DFT results

compound; symmetry; system; theory; remark; result; expt.
orthorhombic MnFe2Co2; Imm2, no. 44; -3% axial strain along [100] at fixed cross-section; DFT (PBEsol); doubtful; "density of states N(E) averaged over approximately EF ± 0.2 eV 1.580 states/eV per atom; spin polarisation of the electronic states near the Fermi level 3.06 %; maximum spin magnetic moment on a single atom 1.405 μB; strain energy per atom 11.53 meV/atom; uniaxial tensile stress (negative in compression) -13.01 GPa"; -
trigonal Pb3SeTe2; P-3m1, no. 164; under an applied pressure of 2 GPa; HSE06@PBE; -; computed minimum vertical band gap 0.893 eV; -
Ge-IV; -; -; Tersoff (force field); -; "G_VRH 37.67 GPa; isotropic Young's modulus in the Voigt–Reuss–Hill (VRH) scheme 96.27 GPa; ΔE vs. the cubic diamond phase 262.9 meV/atom; Voigt-Reuss-Hill Poisson ratio ν_VRH 0.278; Vickers hardness predicted by an empirical model 5.689 GPa; aggregate compressional wave velocity VP 4.615 km s⁻¹"; "Ge (Fd-3m): shear modulus 54.8 GPa, Young's modulus 133 GPa (polycrystal, 298 K), microindentation hardness 7.644 GPa, longitudinal speed of sound 5.4 km/s (low frequency); Ge (cubic, Fd-3m): Poisson's ratio 0.278"
monoclinic HfVMo2; P2/m, no. 10; -; r2SCAN meta-GGA; -; atomic volume 16.3 Å3/atom; -
trigonal HfTiVN3; P3m1, no. 156; -; DFT (PBEsol); -; E_form -1.66 eV/atom; -
MgCd5S3Se3; P3m1; -; PET-OMAD-S (machine-learned potential); -; "G_VRH 15.09 GPa; isotropic Young's modulus in the Voigt–Reuss–Hill (VRH) scheme 41.45 GPa; C11 75.37 GPa; C12 47.48 GPa; C13 39.67 GPa; C33 85.22 GPa"; -
zinc-blende InAs; F-43m; +2.4% biaxial strain in the (111) plane; r2SCAN+D3(BJ); without LO-TO splitting; highest-frequency Γ mode without LO–TO splitting 210 1/cm; unstrained InAs (F-43m): highest zone-centre phonon 215 cm⁻¹ (polycrystal, far-infrared reflectivity)
rhombohedral PbSn3S4; R-3m, no. 166; under an applied pressure of 4.5 GPa; r2SCAN meta-GGA; -; atomic volume 23.3 Å3/atom; -
GaAlN2; P3m1; -2.4% biaxial strain in the (0001) plane; revPBE; -; "strain energy per atom 18.82 meV/atom; average in-plane stress (σxx + σyy)/2 (tensile > 0) -10.84 GPa"; -
chalcopyrite CuGaS2; I-42d, no. 122; starting from the I-42d structure; r2SCAN meta-GGA; -; computed minimum vertical band gap 1.178 eV; band gap 2.38 eV (chalcopyrite, 298 K)
VO2; Imma; -; DFT (PBEsol); -; atomic volume 15.5 Å3/atom; VO2 (P21/c): volume 9.84 Å³/atom (diffraction)
PdHg7; Pmm2; -; PET-OMAD-S (machine-learned potential); -; atomic volume 23.3 Å3/atom; -
cubic PbZrO3; Pm-3m; at 4 GPa; DFT (PBEsol); without LO-TO splitting; highest-frequency Γ mode without LO–TO splitting 589 1/cm; -
trigonal In3GaSe4; P3m1, no. 156; (0001) plane strained biaxially by +1%; HSE06@PBE; -; computed minimum vertical band gap 0.715 eV; -
monoclinic Sn4S3Se; C2/m, no. 12; -; DFT (PBE); -; atomic volume 25.7 Å3/atom; -
K2PtH6; Fm-3m; -; DFT (PBE); -; computed minimum vertical band gap 4.135 eV; -